DFT results

Calculations on MnPt<sub>4</sub>Ni<sub>4</sub> intermetallic (I4/mmm, No. 139) with PET-OMat-S (machine-learned potential) yield a V/N of 13.4 Å³/atom.
With r²SCAN+D3(BJ), we obtain for ordered GaTe<sub>0.5</sub>S<sub>0.5</sub> (P3m1, No. 156) (P3m1 order with 17% unlike pairs) an E<sub>rel</sub> (reference: P-3m1 ordering, 0% unlike pairs) of 0.239 meV per atom.
Calculations on In<sub>5</sub>AlN<sub>4</sub>P<sub>2</sub> (P3m1, No. 156) (+2% uniaxial strain along [11-20], other dimensions held) with AM05 yield a DOS within ~0.4 eV of E<sub>F</sub> of 0.090 states/eV per atom.
Calculations on In<sub>2</sub>Al<sub>5</sub>P<sub>5</sub>As<sub>2</sub> (R3m, No. 160) with HSE06 yield a calculated band gap E<sub>g</sub> of 1.77 eV.
Measurements on KO3Br (R3m) find a volume of 16.95 Å³/atom (diffraction). Calculations on KO<sub>3</sub>Br (P2<sub>1</sub>/m, No. 11) with PET-MAD-S 1.6 (machine-learned potential) yield a V/N of 18.4 Å³/atom.
With HSE03, we obtain for Ni<sub>2</sub>RhAl<sub>3</sub> intermetallic (P3m1, No. 156) a V/N of 13.1 Å³/atom.
With HSE06, we obtain for Cu2ZnGaTe4 (I-4) (+1% uniaxial strain along [100], other dimensions held) a DOS within ~0.2 eV of E<sub>F</sub> of 0.414 states/eV per atom, a total energy per atom referenced to zero strain of 0.637 meV per atom and a longitudinal stress in uniaxial tension (+) or compression (−) of 0.763 GPa.
Calculations on KSnTa2O6 (Fm-3m) with HSE06 yield a calculated band gap E<sub>g</sub> of 0.00 eV.
With PBEsol, we obtain for the molybdenum cobalt silicide MoCoSi (P4/nmm, No. 129) (remark: without LO-TO splitting) a highest phonon wavenumber at q = 0 (without LO–TO splitting) of 447 cm^-1.
Calculations on the tin sulfide Sn<sub>3</sub>S (P6<sub>3</sub>22, No. 182) with PBEsol (remark: doubtful) yield a DOS within ~0.2 eV of E<sub>F</sub> of 0.516 states/eV per atom.
With LDA, we obtain for PuIn2 (Fd-3m) (remark: without LO-TO splitting) a highest phonon wavenumber at q = 0 (without LO–TO splitting) of 229 cm^-1.
With rVV10, we obtain for C<sub>4</sub>H<sub>16</sub>Cl<sub>4</sub>FeN<sub>2</sub> (P2<sub>1</sub>/c, No. 14) (at 1 GPa) a frequency of the lowest Γ-point optical mode (negative values denote imaginary frequencies) of 35.02 cm^-1.